DFT results

orthorhombic Zr<sub>2</sub>TiNi<sub>2</sub> (No. 71) was studied in DFT (r2SCAN), where its volume equals 17 Å³/atom.

orthorhombic CaAlAs (No. 63) was studied in DFT (r2SCAN), where its volume equals 24 Å³/atom.

tetragonal Ru<sub>2</sub>HfAl (No. 123) was studied in DFT (r2SCAN), where its volume equals 15 Å³/atom.

monoclinic Ti<sub>2</sub>NbSe<sub>6</sub> (No. 12) was studied in r2SCAN+rVV10, where its volume equals 23 Å³/atom.

Within DFT (r2SCAN), triclinic RuNa6F12 (P-1, triclinic) is found to have a volume of 14 Å³/atom.

Experiment gives GdH3 (P-3c1) a volume of 10.13 Å³/atom (diffraction). Within DFT (r2SCAN), hexagonal gadolinium trihydride (GdH<sub>3</sub>) (No. 194) is found to have a volume of 10 Å³/atom.

Within DFT (r2SCAN), Sm2Pd2In (P4/mbm) is found to have a volume of 23 Å³/atom.

Within r2SCAN+U, Zn2Cr3O8 (P63mc) is found to have a volume of 10 Å³/atom.

tetragonal SrIrN (No. 131) was studied in DFT (r2SCAN), where its volume equals 19 Å³/atom.

orthorhombic V<sub>3</sub>W<sub>3</sub>Mo<sub>2</sub> (No. 71) was studied in DFT (r2SCAN), where its volume equals 15 Å³/atom.

Rb2TlFeF6 (P21/c) was studied in r2SCAN+U, where its volume equals 18 Å³/atom.

In experiments on YBO3 (Cmcm), the volume is 10.89 Å³/atom (diffraction). vaterite-type YBO3 (C2/c) was studied in DFT (r2SCAN), where its volume equals 11 Å³/atom.

tetragonal ScFeGe (No. 139) was studied in DFT (r2SCAN), where its volume equals 17 Å³/atom.

Within DFT (r2SCAN), Ca3Au4In7 (C2/m) is found to have a volume of 24 Å³/atom.

Within DFT (r2SCAN), rhombohedral ordered Ba<sub>0.6</sub>Ca<sub>0.4</sub> (No. 161) is found to have a volume of 58 Å³/atom.

When SrAu5 (P6/mmm) is measured, the volume is 21.10 Å³/atom (diffraction). rhombohedral SrAu<sub>5</sub> (No. 155) was studied in DFT (r2SCAN), where its volume equals 22 Å³/atom.

Within DFT (r2SCAN), tetragonal Fe<sub>2</sub>NiSi (No. 139) is found to have a volume of 11 Å³/atom.

rhombohedral CaMnIn<sub>2</sub>Cl<sub>6</sub> (No. 148) was studied in r2SCAN+U+rVV10, where its volume equals 27 Å³/atom.

KNa2ScBr6 (R3) was studied in r2SCAN+rVV10, where its volume equals 31 Å³/atom.

Within DFT (r2SCAN), tetragonal Ti<sub>2</sub>MnCoIr<sub>2</sub>Al<sub>2</sub> (No. 115) is found to have a volume of 14 Å³/atom.

Within DFT (r2SCAN), LaYAuSi3 (Fmmm) is found to have a volume of 21 Å³/atom.

Within DFT (r2SCAN), tetragonal SrLa<sub>2</sub>MgCo (No. 123) is found to have a volume of 31 Å³/atom.

Within DFT (r2SCAN), monoclinic La<sub>3</sub>Ni<sub>3</sub>Ru (No. 12) is found to have a volume of 22 Å³/atom.

hexagonal gold(I) cyanide (AuCN) (No. 183) was studied in r2SCAN+rVV10, where its volume equals 16 Å³/atom.

In the lab, Ag2Hg7P8I6 (C2/m) shows a volume of 25.70 Å³/atom (173 K, diffraction). monoclinic Ag<sub>2</sub>Hg<sub>7</sub>P<sub>8</sub>I<sub>6</sub> (No. 12) was studied in r2SCAN+rVV10, where its volume equals 26 Å³/atom.

orthorhombic Au<sub>4</sub>InSb<sub>3</sub> (No. 65) was studied in DFT (r2SCAN), where its volume equals 23 Å³/atom.

Within r2SCAN+rVV10, monoclinic La<sub>6</sub>SbAs<sub>2</sub>Se<sub>3</sub> (No. 12) is found to have a volume of 30 Å³/atom.

Within DFT (r2SCAN), Dy3Au3Sb4 (I-43d) is found to have a volume of 24 Å³/atom.

Rh2IrS6 (C2/m) was studied in DFT (r2SCAN), where its volume equals 16 Å³/atom.

monoclinic Mg<sub>2</sub>Ir<sub>2</sub>Ge<sub>3</sub> (No. 12) was studied in DFT (r2SCAN), where its volume equals 17 Å³/atom.

Within r2SCAN+rVV10, Ca6Ge2NS (P21/c) is found to have a volume of 25 Å³/atom.

Within r2SCAN+rVV10, triclinic PdSeIBr (No. 2) is found to have a volume of 28 Å³/atom.